r2SCAN predicts that spinel zinc cobaltite has a D_calc of 6.27 g/cm³, an E_hull (compound itself excluded from the hull) of -58 meV atom⁻¹ and a cohesive energy E_c of 4.68 eV per atom. r2SCAN predicts that orthorhombic NpSn2 (Cmmm) has a calculated E_g of 0.0 eV. VASP (PBEsol, Makov-Payne) predicts that C in Al40In8N48 at +1% strain has a depth of the (+1/−1) charge-state transition level of 0.251 eV and a correlation energy (U) of 0.586 eV. r2SCAN gives tetragonal RbNdTi2O6 (P4/mmm) a mean atomic volume of 15 Å³ per atom. r2SCAN gives InP: the InP(110) surface with 2 O and 2 H added, and 3 In removed, structure 8d0389 a net change in energy since the start of -0.26 eV. PBE gives tetragonal WPt(100) (P4/mmm) an electron work function of 4.8 eV. PBEsol predicts that CoSi2 on Si, type B, 1/3 Al in plane 1, doped to 2 × 10²⁰ cm⁻³ has a work of separation (WoS) of 3.10 J m⁻² and an E_F depth into the slab bands of 0.00 eV. r2SCAN gives the (021) surface of LaPtGe (Pmmn) a surface energy per unit area of 0.9 J m⁻². HSE06 predicts that beta-thorium tetrachloride has a calculated E_g of 5.3 eV. r²SCAN+rVV10 gives trigonal ReSiN3 (P-3m1) a D_calc of 8.23 g/cm³, an E_hull (compound itself excluded from the hull) of 87 meV atom⁻¹, a cohesive energy E_c of 6.03 eV per atom and a N(E_F) of 0.07 per eV per atom. B3LYP-D3(BJ) saddle energies with OrbMol vibrations in transition-state theory predicts that SnMe(NMe2)2(N1CCC1), 200 °C has a log₁₀(selectivity for oxide) of 8.27. r²SCAN+rVV10 gives Yb4AuGa3 (Im-3m) a D_calc of 10.28 g/cm³, an E_hull (compound itself excluded from the hull) of 6 meV atom⁻¹, a cohesive energy E_c of 3.44 eV per atom and a N(E_F) of 0.86 per eV per atom. VASP (PBEsol) gives Mg-doped Cu2O (10^15 cm⁻³) grown at 650 °C with an anion share of 0 (remark: in holes, at the solubility limit) a log10 of the maximum achievable doping in cm⁻³ of 19.69. B3LYP-D3(BJ) gives SiHCl3 at a temperature of 300 °C a transition-state energy on oxide of 0.58 eV and a reaction energy ΔE on oxide of -0.51 eV. Our DFT code (PBEsol) gives In2O3: In2O3 with 1 N and 2 Sn added, and 2 In removed, in charge state +1, structure ca15b9 a net change in energy since the start of -0.22 eV. r2SCAN predicts that cubic IrGa (P2_13) has a magnetization M of 0.0 Bohr magnetons per atom. r²SCAN+rVV10 gives rhombohedral indium monoselenide a formation enthalpy of -0.7 eV per atom. When it is measured, the formation enthalpy is -0.6114 eV/atom (powder, 298 K, standard enthalpy from Barin's thermochemical tables). r2SCAN predicts that orthorhombic YScAu (Pnma) has a magnetization M of 0.0 Bohr magnetons per atom. VASP (PBE, rigid bands) gives Br|Ge1Si1|H at −1% strain with 25×10¹² electrons per cm² a Stark shift of the band gap of 74 meV, an applied gate voltage of 1.70 V and a capacitance equivalent thickness of 1.38 nm. PBEsol predicts that trigonal Ag2HfCl6 (P-31m) has a formation enthalpy of -1.2 eV per atom. r2SCAN predicts that phenacite (beryllium silicate) has a formation enthalpy of -3.0 eV per atom. Experiment gives it a formation enthalpy of -2159 kJ/mol (298 K). r2SCAN gives orthorhombic CsIrGe (Cmcm) a magnetization M of 0.0 Bohr magnetons per atom. r2SCAN predicts that bowieite (rhodium(III) sulfide) has a bulk elastic modulus of 161 GPa. PBE gives hexagonal LaY(10-11) (P6_3/mmc) an electron work function of 3.0 eV.